MEAM (force field) predicts that Co3 Mn1 in R-3m, rhombohedral ((0001) biaxial strain, ε∥ = -1.5%, ε⊥ = 0) has a strain energy of 7.538 meV per atom and a mean in-plane normal stress in the tension-positive convention of -7.466 GPa. rev-vdW-DF2 gives C2 Ge1 Sn1 in Cm, monoclinic (+0.5% (001) biaxial strain) a theoretical band gap of 2.09 eV. r²SCAN gives Br3 Cs1 Cu2 in Cmcm, orthorhombic (+1% uniaxial deformation along [010], cell otherwise fixed) a mean nearest-neighbor separation of 2.673 Å, a minimum first-shell coordination distance d_min of Cs of 3.682 Å and a longest Cs–X distance (X = first-shell neighbor) of 3.860 Å. r2SCAN+rVV10 predicts that PdPtS2 in R3m has a theoretical band gap of 0.00 eV. In experiments on GeTe (Fm-3m), the volume is 27.27 Å³/atom (diffraction). LDA gives germanium telluride (GeTe) in Pnma, orthorhombic (remark: doubtful) a volume of 24.9 Å^3/atom. rev-vdW-DF2 gives 1T-chromium diselenide (-3% (0001) biaxial strain) a net magnetic moment μ of 0.72 μB/atom. Stillinger-Weber (force field) gives S1 Se1 Zn2 in P3m1, trigonal (under 3 GPa pressure) a volume of 20.6 Å^3/atom. PBE gives Al4 As2 In1 P3 in R3m, rhombohedral (+0.8% (0001) biaxial strain) a theoretical minimum vertical band gap of 1.624 eV. MACE-MPA-0 (machine-learned potential) gives TaWMoRu in F-43m a bulk modulus B0 of 294 GPa. r2SCAN+rVV10 predicts that a two-dimensional crystal of Bi2 Se4 Sn1 (remark: doubtful) has an ionization potential (IP) of 5.07 eV. WC gives Mo2 Nb1 W1 in P2/m, monoclinic (+1% (001) biaxial strain) a DOS within ~0.2 eV of EF of 0.475 states/eV per atom and a Fermi velocity averaged over the Fermi surface of 7.053 10⁵ m/s. PBEsol predicts that a two-dimensional crystal of S5 Se1 Ti3 has a work function φ of 5.59 eV.